TaSi4GeC4 [Cm]
functional: DFT (PBEsol)
mean atomic volume: 12.5 Å³/atom

Pb₃ZnSe₄ [P4/mmm, no. 123]
functional: HISS
mean atomic volume: 27.1 Å³/atom

PtAu₃ [C2/m, no. 12]
functional: optB88-vdW
mean atomic volume: 17.4 Å³/atom

Mg₃Pt₂Au [P4/mmm, no. 123]
functional: HSE06 hybrid DFT
mean atomic volume: 16.2 Å³/atom

CdHgZn₂Se₄ [I4̄, no. 82]
functional: r2SCAN+D3(BJ)
mean atomic volume: 25.3 Å³/atom

Sr₅Se₃STe [Cm, no. 8]
functional: DFT (PBEsol)
mean atomic volume: 30.4 Å³/atom

NbPt2 [Immm], -0.8% biaxial strain in the (001) plane
functional: r2SCAN+SOC
mean atomic volume: 15.6 Å³/atom
experiment: unstrained NbPt2 (Immm): volume 15.60 Å³/atom (diffraction)

Ga2AlPAs2 [P3m1]
functional: r2SCAN meta-GGA
mean atomic volume: 21.9 Å³/atom

MoPt₃ [I4/mmm, no. 139]
functional: HSE06 hybrid DFT
mean atomic volume: 15.0 Å³/atom

WAl [P4/nmm, no. 129]
functional: r2SCAN meta-GGA
mean atomic volume: 15.3 Å³/atom

RhPt5 [P2/m]
functional: DFT-LDA
mean atomic volume: 14.5 Å³/atom

MgCd2Te3 [P3m1]
functional: r2SCAN meta-GGA
mean atomic volume: 34.8 Å³/atom

In3AlPSb3 [R3m]
functional: MACE-MPA-0 (machine-learned potential)
mean atomic volume: 31.8 Å³/atom

Ta₃Tl [P4/mmm, no. 123]
functional: HSE06 hybrid DFT
mean atomic volume: 18.9 Å³/atom

Hf₂AlC MAX phase [P6₃/mmc, no. 194]
functional: r2SCAN meta-GGA
mean atomic volume: 16.5 Å³/atom

Cu2Ga2SeS3 [C2]
functional: r2SCAN+D3(BJ)-ATM
mean atomic volume: 19.1 Å³/atom

TaCoGe [P4/nmm, no. 129], +1.5% [001] uniaxial strain
functional: HSE06 hybrid DFT
mean atomic volume: 13.9 Å³/atom

CsAuSe₂O₈ [P1̄, no. 2]
functional: r2SCAN meta-GGA
mean atomic volume: 17.3 Å³/atom

Cd₂Zn₃Se₃Te₂ [R3m, no. 160], +0.5% biaxial strain parallel to (112̄0)
functional: HSE06 hybrid DFT
mean atomic volume: 27.9 Å³/atom

SrPtSb₂ [Cmmm, no. 65]
functional: OFR2
mean atomic volume: 26.8 Å³/atom

LiPbIrH₆ [F4̄3m, no. 216]
functional: LC-ωPBE
mean atomic volume: 10.6 Å³/atom

Ba3OS2 [P-3m1], +0.8% uniaxial strain along [1-100]
functional: DFT (PBEsol)
mean atomic volume: 27.6 Å³/atom

Au₂Ag₂Al [I4/mmm, no. 139]
functional: r2SCAN meta-GGA
mean atomic volume: 16.8 Å³/atom

InGa3As4 [Amm2]
functional: PET-OMAD-S (machine-learned potential)
mean atomic volume: 25.5 Å³/atom

copper aluminium disulphide [P4̄m2, no. 115]
functional: r2SCAN meta-GGA
mean atomic volume: 18.3 Å³/atom
experiment: CuAlS2 (I-42d): volume 18.38 Å³/atom (diffraction)

Cs₃Na₃As₂ [R3̄m, no. 166]
functional: DFT-LDA
mean atomic volume: 36.5 Å³/atom

PbSiO3 [Pm-3m]
functional: BLYP
mean atomic volume: 11.1 Å³/atom
experiment: PbSiO3 (P2/c): volume 14.93 Å³/atom (diffraction)

CrFeCoGaC [Pmmm]
functional: SevenNet-0 (machine-learned potential)
mean atomic volume: 10.9 Å³/atom

molybdenum diphosphide [Cmc2₁, no. 36]
functional: DFT (PBEsol)
mean atomic volume: 14.4 Å³/atom

MgAsTe [Pmn2₁, no. 31]
functional: DFT (PBEsol)
mean atomic volume: 24.5 Å³/atom

ScRuCoP₂ [I4̄m2, no. 119]
functional: r2SCAN meta-GGA
mean atomic volume: 13.6 Å³/atom

orthorhombic nickel monogermanide
functional: r2SCAN+rVV10
mean atomic volume: 13.1 Å³/atom
experiment: volume 13.40 Å³/atom (diffraction)